Computed values

vdW-DF-cx predicts that BiSn2Te3 (Cmcm) has an atomic volume of 30.7 Å^3/atom. r2SCAN+rVV10 gives AuScTe2 (R-3m, rhombohedral) (no spin) an atomic volume of 31.9 Å^3/atom. r²SCAN gives O4PtSn (Pmn21, orthorhombic) an atomic volume of 11.4 Å^3/atom. GGA-PBEsol gives HfMo5Nb6 (P4/mmm, tetragonal) an atomic volume of 16.8 Å^3/atom. r²SCAN gives NO3S4TaZr3 (C2/m, monoclinic) an atomic volume of 13.6 Å^3/atom. r²SCAN predicts that ScRu2Ge2 (I4/mmm) has an atomic volume of 16.8 Å^3/atom. Measurements on Si2V (P6422) find a volume of 12.82 Å³/atom (diffraction). GGA-PBEsol gives Si2V (I4/mmm, tetragonal) an atomic volume of 12.5 Å^3/atom. r²SCAN predicts that B6RuY2 (Pbam, orthorhombic) has an atomic volume of 10.7 Å^3/atom. r2SCAN+rVV10 predicts that Hf3OS5 (Cm, monoclinic) has an atomic volume of 21.4 Å^3/atom. r²SCAN predicts that Al2HfZn (P4/mmm, tetragonal) has an atomic volume of 16.3 Å^3/atom. r2SCAN+rVV10 gives As2AuTe2 (R-3m, rhombohedral) an atomic volume of 23.5 Å^3/atom. r²SCAN gives MgMo2O6 (P42/mnm) an atomic volume of 10.9 Å^3/atom. r²SCAN predicts that Ba3Bi3O12Ta (R-3m, rhombohedral) has an atomic volume of 16.1 Å^3/atom. GGA-PBEsol predicts that MgNd2O3 (Immm, orthorhombic) has an atomic volume of 14.2 Å^3/atom. revTPSS predicts that O6Pb2SbSc (R3, rhombohedral) has an atomic volume of 16.8 Å^3/atom. Measurements on K2O8RbTbV2 (P-3m1) find a volume of 17.04 Å³/atom (diffraction). r2SCAN+rVV10 predicts that K2O8RbTbV2 (P-3m1, trigonal) has an atomic volume of 16.4 Å^3/atom. r2SCAN+U predicts that ilmenite-type CuO3V (R-3, rhombohedral) has an atomic volume of 9.9 Å^3/atom. As measured, O8W2Zr (P213) has a volume of 17.44 Å³/atom (diffraction). r²SCAN predicts that O8W2Zr (P213, cubic) has an atomic volume of 17.8 Å^3/atom. r²SCAN predicts that Pd3PtZn4 (I4/mmm, tetragonal) has an atomic volume of 14.0 Å^3/atom. r²SCAN predicts that AsCuLi2 (P63/mmc, hexagonal) has an atomic volume of 14.8 Å^3/atom. r2SCAN+rVV10 predicts that BaRb2SnTe4 (P21/c, monoclinic) has an atomic volume of 41.8 Å^3/atom. r²SCAN predicts that Sr3LaO4 (P4/nmm) has an atomic volume of 17.1 Å^3/atom. r²SCAN predicts that Ca2O6ScTa (P21/m, monoclinic) has an atomic volume of 12.2 Å^3/atom. r²SCAN predicts that Sc3ZrC2N2 (P4/mmm) has an atomic volume of 12.2 Å^3/atom.